First-principles data

According to HSE, orthorhombic HgGa2GeP4 (Pmn2_1) has a total magnetic moment per atom of 0.00 μB/atom.
At the r²SCAN+rVV10 level, CdAs2 (I4122) shows a modulus of rigidity of 22 GPa and a modulus of elasticity in tension of 57 GPa.
At the Boltzmann equation in PET-MAD, on a structure that the potential relaxed and DFT didn't level, monoclinic CuZnPt2O4 (P2/m) (temperature: 300) shows a relative weight of the Wigner coherence term in κ_lat at 300 K (BTE with an ML interatomic potential) of 1.38 %, a Γ_4ph/Γ_total of heat-carrying modes (300 K, BTE, ML potential) of 12.7 %, a phonon mean free path at 50% cumulative lattice thermal conductivity at 300 K (BTE, machine-learning potential) of 49.9 nm, a κph(300 K) along a from Boltzmann transport with a machine-learned force field of 10.16 W/(m·K), a lattice thermal conductivity κb at 300 K from BTE calculations with an ML potential of 15.95 W/(m·K) and a phonon thermal conductivity along the c axis at 300 K from the BTE with an ML potential of 15.30 W/(m·K).
According to r²SCAN, tetragonal Fe2Zn (I4/mmm) has a theoretical E_gap of 0.00 eV.
According to r²SCAN+rVV10, monoclinic GeSbSe (C2/m) has a volumetric mass density of 5.33 g/cc, an energy relative to competing phases of 65 meV atom⁻¹ and an atomization energy per atom of 3.27 eV per atom.
At the r²SCAN level, monoclinic Be2Si2As3P (C2) shows a volume per atom of 18.4 Å3/atom.
At the r²SCAN level, hexagonal LiPdGe (P6_3/mmc) shows an E_form of -0.51 eV per atom.
According to HSE, monoclinic Ga2Nb4O13 (C2/m) has a theoretical E_gap of 4.15 eV.
According to r²SCAN, MgPtGe (Pnma) has a volumetric mass density of 9.52 g/cc, an energy relative to competing phases of -6 meV atom⁻¹, an atomization energy per atom of 4.40 eV per atom and a Fermi-level density of states of 0.29 per eV per atom.
At the r²SCAN level, NiGe3P4 (I-42m) shows a modulus of rigidity of 59 GPa and a modulus of elasticity in tension of 147 GPa.
At the r²SCAN+rVV10 level, the (131) monoclinic SrHf3S6 surface (C2/m) shows a work function φ of 3.73 eV.
At the HSE level, PdPtS2 (Pmmm) shows a theoretical minimum direct energy gap of 1.20 eV.
According to the bands' velocities (r²SCAN, with PBEsol's spin-orbit correction), monoclinic Pd2Au3 (C2/m) (spin-orbit: if heavy) has an unscreened plasma frequency (r2SCAN, spin-orbit corrected where applicable) of 5.49 eV.
According to GW (G₀W₀@r²SCAN), chalcopyrite MgSiN2 has a theoretical E_gap of 5.52 eV. When MgSiN2 (wurtzite-type superstructure, orthorhombic, Pna21) is measured, the band gap is 5.6 eV (powder, X-ray absorption and emission spectroscopy).
According to r²SCAN+rVV10, the (001) tetragonal Ba2Zn surface (I4/mmm) has a surface energy per unit area of 0.33 J m⁻².
At the rev-vdW-DF2 level, orthorhombic SrCa3Bi2O2 (Fmm2) shows a volumetric mass density of 5.32 g/cc, an energy relative to competing phases of 125 meV atom⁻¹ and a Fermi-level density of states of 0.11 per eV per atom.